formula, space group, case, functional, remark, result, lab value
I-copper tungsten sulfide, -, -, optB88-vdW, -, formation energy -0.58 eV/atom, -
intermetallic MnIrCu₂, No. 139, -, r2SCAN, -, formation energy -0.07 eV/atom, -
tin cadmium mercury sulfide SnCdHg₃S₅, No. 160, -, TASK, -, hole mass (harmonic mean over directions) 0.398 m_e, -
AsCu₃S₄, No. 215, uniaxial [110] strain of +1%, r2SCAN, -, lowest optical phonon at the zone centre (negative if imaginary) 78.07 cm⁻¹, -
Ta, Im-3m, -1% biaxial strain in the (111) plane, HSE06, -, "density of states within about 0.2 eV of the Fermi level 1.071 states/eV per atom; mean Fermi velocity 7.087 10⁵ m/s; energy relative to the unstrained cell 3.267 meV/atom; mean in-plane stress, positive in tension -3.202 GPa", -
rock-salt MgSe, Fm-3m, at 4.5 GPa, r2SCAN, without LO-TO splitting, highest zone-center phonon 219 cm-1, -
barium zincate, No. 152, -, LDA, -, volume 16.1 Å³/atom, volume 16.84 Å³/atom (diffraction)
aluminum scandium oxide AlSc₃O₆, No. 146, -, LDA, -, electron effective mass 2.33 m_e, -